compound, symmetry, case, method, remark, result, experiment
LaScO3, P3m1, at 1.5 GPa, r²SCAN, -, computed Eg^dir 4.223 eV, LaScO3 (Pnma) at ambient pressure: band gap 6.0 eV (onset of optical conductivity)
CdZn3Te4, "Amm2, orthorhombic", -, MACE-MPA-0 (machine-learned potential), -, V/N 31.5 Å³ per atom, -
Eu2Mn12P7, P-6, -, PBE+U, -, maximum local spin moment 6.630 μB, -
Nb2Mo2O11, "R-3m, rhombohedral", in the V2Mo2O11 lattice, PBE+D3(BJ), -, electron effective mass 0.63 m_e, -
MgZn5O6, "Cm, monoclinic", -, PBEsol, -, formation enthalpy -1.69 eV atom⁻¹, -
Ga2SeS, -, two-dimensional crystal, HSE06@PBE, doubtful, electron affinity χ 3.44 eV, -
Ga4Se3S, "P3m1, trigonal", sheared by +3.6% between the [11-20] and [0001] axes, vdW-DF, -, electron effective mass 0.14 m_e, -
Ti5Nb2N7, C2/m, +2.25% biaxial strain in the (010) plane, PBE, -, density of states within about 0.4 eV of the Fermi energy 0.464 states/eV per atom; energy difference ΔE with respect to the unstrained lattice 16.85 meV atom⁻¹; direction-averaged in-plane stress σip (positive for tension) 11.67 GPa, -